formula, space group, system, functional, remark, calculated band gap [eV], experiment
silver manganese oxide (AgMnO₂), #12, -, DFT-HSE06, not the ground state, 1.90, "band gap = 1.43 eV (powder, indirect optical transition)"
Al3B2P3As2, R3m, -1.5% biaxial strain in the (0001) plane, revTPSS, -, 0.16, -
Si₂SnGe, #9, "uniaxially strained by +2% along [001], zero transverse strain", DFT-HSE06, -, 0.96, -
potassium sodium oxide (KNaO), #129, -, GW (G₀W₀@HSE06), -, 4.82, -
Mg2SeTe, P4/mmm, -, MN12-L, -, 1.85, -
lutetium zirconium nitride (Lu₂ZrN₃), #164, in the Y₂ZrN₃ lattice, DFT-HSE06, -, 0.00, -
intermetallic BaZnSn, #194, -, DFT-HSE06, -, 0.00, -
TiRh4Zn2Mg, P4/mmm, -, MS-PBEl, -, 0.00, -
Sn2PbO6, Cm, -, WC, -, 0.30, -
Si₄Ge₃Sn, #160, -, vdW-DF3-opt1, -, 0.00, -
tungsten zirconium germanide (WZrGe₂), #187, -, DFT-HSE06, -, 0.00, -
magnesium sulfide (MgS₂), #205, (001) plane strained biaxially by -2%, DFT-HSE06, -, 3.60, -